Calculated properties

LiV4O8 (space group I-4m2) | r2SCAN | largest site-resolved magnetic moment 0.97 μ_B | Fermi-level spin polarization magnitude 100 %
LiTi2O4 (space group Imm2), element: Li | r2SCAN | mean binding energy of lithium atoms occupying interstitial voids 1.53 eV/atom | average open-circuit voltage (OCV) for Li insertion 1.53 V | volume increase of the Li-filled structure relative to the unfilled host -0.4 % | energy of the Li-filled structure relative to competing phases -18 meV atom⁻¹ | strain ε_max after filling with Li 6.6 %
UAl3C3 (space group P6_3/mmc) | r2SCAN | computed E_gap 0.00 eV
beryllium dichloride (space group Pn-3m) | r2SCAN0 | volume per atom 43.1 A^3/atom; vs lab value: BeCl2 (Ibam): volume 22.58 Å³/atom (diffraction)